TaV (P21/m, No. 11), (100)-oriented surface, film thickness 8.3 Å | DFT-PBE | mean distance to the nearest neighbour: 2.610 Å | distance between the film's outermost nuclei: 7.049 Å | shortest distance between two atoms: 2.562 Å
Co2CuAg (P-6m2, No. 187), Co-site Au (next to 6 Co and 6 Cu), 25% Au substitution | DFT-PBEsol | density of states within about 0.4 eV of the Fermi level: 0.929 states/eV per atom | spin polarisation near the Fermi level: -64.62 % | largest spin moment on one atom: 1.770 μB
AgHF2 (R-3m), (11-20) surface, 5.6 Å film | DFT-PBE (remark: doubtful: it includes the strain energy of another functional's geometry) | surface energy: 0.2 J/m2
Bi3SbAsO4Cl (P1, No. 1) | PBE+D3(BJ) | computed band gap: 1.0 eV
In8P6AsSb (Cm, No. 8) | DFT-PBE | computed band gap: 0.0 eV
BaSc4Si3 (P4/mmm), neutral Sc vacancy, 32-atom cell | DFT (r2SCAN) | mean outward shift of the defect site's first shell of neighbours: -0.064 Å | largest shift of a host atom: 0.251 Å
MgZnSe2 (P63mc), (10-10) surface, 7.2 Å film | PBE0@PBE | ionization potential: 6.9 eV
In2SeS (P3m1, No. 156), 2D sheet, 2 layers thick | r²SCAN+D3(BJ) | electron affinity: 4.5 eV
PtSTe, sheet | DFT-PBEsol (remark: doubtful) | electron affinity: 5.4 eV
TaSiC2 (P63mc, No. 186), (11-20)-oriented surface, film thickness 6.4 Å | DFT-PBEsol | surface energy: 2.0 J/m2
RbSrCO3F (P-6m2), (11-20) surface, 13.2 Å film | DFT-PBEsol | surface energy: 0.5 J/m2
Ge7Si3 (Cm), Ga substituting for Si (site 2 of 3), 1 in 9 | DFT-PBEsol | lattice constant a: 6.890 Å | lattice constant b: 3.982 Å | lattice constant c: 16.28 Å | mean distance from the doped site to its 4 nearest neighbours: 2.444 Å | change in volume per atom: 0.428 %
GaAl2P3 (P3m1), (11-20) surface, 7.7 Å film | hybrid DFT (HSE06) | ionization potential: 6.1 eV
Hf2TaNbC4 (C2/m, No. 12), neutral Hf monovacancy (site 3 of 3), 32 atoms per supercell, pure elements as reference | SevenNet-l3i5 (machine-learned potential) | formation energy: 6.3 eV
monoclinic trinickel tetraselenide, (001)-oriented surface, film thickness 10.5 Å | DFT-PBE | work function: 5.1 eV
ScAlN2 (R-3m), (11-20) surface, 4.6 Å film | SCAN (remark: doubtful: it includes the strain energy of another functional's geometry) | surface energy: 3.2 J/m2
B2 rubidium chloride, (110)-oriented surface, film thickness 8.2 Å | HSE06@PBE | ionization potential: 6.5 eV
Mo2Ga5 (P4/mbm) | PET-OMat-S (machine-learned potential) | volume: 16 Å³/atom
chromium sulfide bromide (Pmmn, No. 59) | MS2 | magnetic moment: 1.0 μB/atom [experimental value: saturation moment per atom 0.9167 μB (orthorhombic layered van der Waals, single crystal, in a saturating field, magnetization)]
HfTi7Si8 (Pm, No. 6), Ti-site vanadium (site 7 of 7), 1 in every 14 substituted | DFT (r2SCAN) | density of states within about 0.4 eV of the Fermi level: 0.380 states/eV per atom
CuPt-ordered In2AsSb, (11-20)-oriented surface, film thickness 4.5 Å | DFT (r2SCAN) | electron affinity: 3.6 eV
KLaHf2O6 (I-42m, No. 121), neutral La-on-Hf antisite, 40 atoms per supercell, pure elements as reference | SevenNet-0 (machine-learned potential) | formation energy: 3.9 eV
antimony telluride (R-3m, No. 166), 2D sheet, 3 layers thick | PET-OMat-S+D3(BJ) (machine-learned potential) | cleavage energy: 0.4 J/m2
Mg2AgLa (Fm-3m, No. 225) | PET-OMAD-S (machine-learned potential) (remark: doubtful: the cell and its end members may not have kept one structure) | energy of mixing from Mg3La and Ag3La in the Fm-3m structure: 41.19 meV/atom
GeSi2O6 (C2, No. 5), O-site N (site 1 of 3), 2.78% N substitution | HSE06@PBE | computed gap between filled and empty levels: 3.108 eV | net spin moment of the cell: 1 μB | largest spin moment on one atom: 0.297 μB
YSc2N3, (110) film, about 9 Å thick ({100} on the underlying cubic axes), with In for the outermost Y | r²SCAN+D3(BJ)-ATM | electron affinity: 3.4 eV
Fe2Ni3 (Immm, No. 71) | DFT (r2SCAN) | magnetic moment: 1.6 μB/atom [experimental value: Fe0.4Ni0.6 (alloy, Fm-3m): saturation moment per atom 1.45 μB]
GaBNSb (R3m, No. 160), neutral Sb-on-B antisite, 28-atom supercell | rev-vdW-DF2 | mean outward shift of the defect site's first shell of neighbours: 2.095 Å | largest shift of a host atom: 2.095 Å
Ti2CN (R-3m, No. 166), (11-20)-oriented surface, film thickness 6.1 Å | DFT-PBE | density of states within about 0.2 eV of the Fermi level: 0.559 states/eV per atom
FePTe3 (R-3, No. 148), 2D sheet, layer count 1 | rev-vdW-DF2 (remark: doubtful) | work function: 4.9 eV
wurtzite aluminum phosphide (P63mc, No. 186), (10-10)-oriented surface, film thickness 10.0 Å | AM05 | computed smallest direct gap: 1.875 eV [experimental value: bulk AlP (zincblende, F-43m): smallest direct gap 3.63 eV (4 K, optical)]
rock-salt SrTe (Fm-3m), (110) surface, 7.0 Å film | PW91 | electron affinity: 2.8 eV [experimental value: SrTe (Fm-3m): electron affinity 2.4 eV (temperature dependence of conductivity and thermionic emission)]